- Hg3Zn3Se4Te2 (Cm): r2SCAN+D3(BJ) volume 27.5 Å³/atom
- tetragonal RbKMgCl<sub>4</sub> (I4mm, no. 107): optB88-vdW volume 28.3 Å³/atom
- orthorhombic BaAg<sub>2</sub>Sn<sub>2</sub> (Fmmm, no. 69): r2SCAN volume 27.0 Å³/atom [experiment: BaAg2Sn2 (I4/mmm): volume = 26.26 Å³/atom (diffraction)]
- orthorhombic Ba<sub>3</sub>Ti<sub>2</sub>O<sub>7</sub> (Fmm2, no. 42): PBEsol volume 14.0 Å³/atom
- tetragonal CsRbK<sub>4</sub>Te<sub>2</sub>H<sub>2</sub> (I4/mmm, no. 139), uniaxial [110] strain of -4.5%: r2SCAN+D3(BJ)-ATM volume 31.8 Å³/atom
- tetragonal In<sub>3</sub>P<sub>2</sub>As (I-4m2, no. 119): LDA volume 26.0 Å³/atom
- MgHg2ZnS4 (I-42m): r2SCAN volume 23.4 Å³/atom
- CaLaRh2 (Fm-3m): HSE06 volume 21.2 Å³/atom
- Ca2HfZrAs4 (P2/m): HISS volume 22.9 Å³/atom
- cubic SrPbFeTaO<sub>6</sub> (F-43m, no. 216): HSE06 (remark: not the ground state) volume 12.6 Å³/atom
- hexagonal Mn<sub>2</sub>Ge (P6<sub>3</sub>/mmc, no. 194), (0001) biaxial strain, ε = -1%: PBEsol volume 11.9 Å³/atom
- SrBe2PAs (I4mm): TM volume 17.2 Å³/atom
- triclinic LuMoO<sub>4</sub>Br (P-1, no. 2), uniaxial [001] strain of -1.6%: PET-OMAD-S (machine-learned potential) volume 17.3 Å³/atom
- orthorhombic Cu<sub>2</sub>CdSnS<sub>2</sub>Te<sub>2</sub> (Fmm2, no. 42): r2SCAN+SOC volume 25.5 Å³/atom
- tetragonal ScZr<sub>3</sub>Ga<sub>2</sub> (P-4m2, no. 115): AM05 volume 20.0 Å³/atom
- orthorhombic Ga<sub>3</sub>AlPBi<sub>3</sub> (Amm2, no. 38): HISS volume 28.3 Å³/atom